Simulation summary

Q: What does r²SCAN give for Au2SbSn [R-3m] ((11-20) in-plane biaxial strain of +0.75%)?
A: The density of states within about 0.2 eV of the Fermi energy is 0.452 states/eV per atom, the mean carrier speed at the Fermi energy is 10.26 10⁵ m/s, the strain energy is 0.715 meV per atom and the mean in-plane normal stress in the tension-positive convention is 0.622 GPa.

Task: estimate the HSE06 result for GaRu2SiY [I4mm].
Answer: theoretical E_gap 0.00 eV

Task: estimate the GGA-PBEsol result for As2Ga6InP5 [R3m] (uniaxial ε_[11-20] = -2.25%, ε⊥ = 0).
Answer: theoretical min. direct gap 0.344 eV

Task: estimate the HSEsol result for Cu5NiPt2 [I4/mmm] ((100) in-plane biaxial strain of -1%).
Answer: theoretical E_gap 0.00 eV

Q: What does GGA-PBEsol give for Al7As5Sb2 [R3m]?
A: The incompressibility is 65 GPa.

Task: estimate the PET-MAD-S 1.6 (machine-learned potential) result for InN2Ti4Zn [P-6m2] (under uniaxial strain of -1% in the [1-100] direction).
Answer: strain energy 0.990 meV per atom and stress along the uniaxial loading direction (positive for tension) -2.302 GPa

Task: estimate the BEEF-vdW result for As4GaPSb4 [R3m] (fixed In4GaPAs4 cell).
Answer: density of states within about 0.2 eV of the Fermi energy 0.465 states/eV per atom

Task: estimate the GGA-PBEsol result for In5P4Sb [Cm] (+1% uniaxial strain along [100]).
Answer: cell volume per atom 27.2 Å3/atom

Task: estimate the r²SCAN+D4 result for Ba2I6RbTl [R3].
Answer: theoretical min. direct gap 4.356 eV

Task: estimate the HSE06 result for θ-MnN [I4/mmm] (+0.8% biaxial strain in the (001) plane).
Answer: density of states within about 0.4 eV of the Fermi energy 0.207 states/eV per atom, maximum phonon frequency at Γ (simulation cell) 566.0 cm⁻¹, largest local magnetic moment (spin contribution) 3.745 μ_B, strain energy 1.824 meV per atom and mean in-plane normal stress in the tension-positive convention 3.773 GPa
Experimentally, unstrained MnN (theta-MnN, tetragonally distorted NaCl type, I4/mmm) has an ordered moment of 3.3 μB (for Mn, 300 K, neutron powder diffraction).

Q: What does LDA give for La5O9Y [P31m] (remark: doubtful: it includes the strain energy of another functional's geometry)?
A: The heat of formation is -3.73 eV per atom.

Task: estimate the r²SCAN0 result for Al2AuCuSe4 [I-4].
Answer: theoretical min. direct gap 2.659 eV

Q: What does HSE06 give for Rh2ZnIn [P4/mmm] (+2% biaxial strain in the (110) plane, other dimensions held) (remark: without LO-TO splitting)?
A: The ω_max(Γ) is 196 cm⁻¹.

Task: estimate the r²SCAN result for K2PdSe2 [Cmc21].
Answer: electron effective mass m* 0.66 mₑ

Q: What does SG4 give for GeIn2Te [I-42d] ((001) in-plane biaxial strain of +0.8%)?
A: The strain energy is 0.628 meV per atom and the mean in-plane normal stress in the tension-positive convention is 0.425 GPa.

Task: estimate the LDA result for BrILaO2Y [Imm2].
Answer: cell volume per atom 21.6 Å3/atom

Task: estimate the r²SCAN result for Hf2GeSiO8 [C2/m].
Answer: mean distance between the hafnium site and the 6 closest atoms 2.062 Å

Q: What does HSE06+D3(BJ) give for 2H-niobium(IV) selenide [P63/mmc] ((0001) in-plane biaxial strain of +1.5%)?
A: The cell volume per atom is 21.0 Å3/atom.
In the lab, unstrained NbSe2 (P63/mmc) shows a volume of 21.44 Å³/atom (diffraction).

Q: What does SevenNet-l3i5 (machine-learned potential) give for Ba2O6SnTi [Fm-3m]?
A: The maximum phonon frequency at Γ (simulation cell) is 726.8 cm⁻¹.

Q: What does r²SCAN give for ordered IrPTe0.75S0.25 [R3] ((0001) in-plane biaxial strain of +3%) (remark: without LO-TO splitting)?
A: The ω_max(Γ) is 382 cm⁻¹.

Task: estimate the PBEsol+SOC result for CaCsRbSe4Th [P2/m] (remark: doubtful: it includes the strain energy of another functional's geometry).
Answer: heat of formation -1.65 eV per atom

Task: estimate the OFR2 result for AsBi4Ga2In3 [R3m] (remark: doubtful: it includes the strain energy of another functional's geometry).
Answer: heat of formation -0.04 eV per atom

Task: estimate the GGA-PBEsol result for Ga3HfRh6Zr2 [Immm].
Answer: heat of formation -0.90 eV per atom

Task: estimate the MACE-MPA-0 (machine-learned potential) result for GeMnRhRu [F-43m].
Answer: lowest Γ-point phonon frequency excluding acoustic modes (imaginary reported as negative) 185.6 cm⁻¹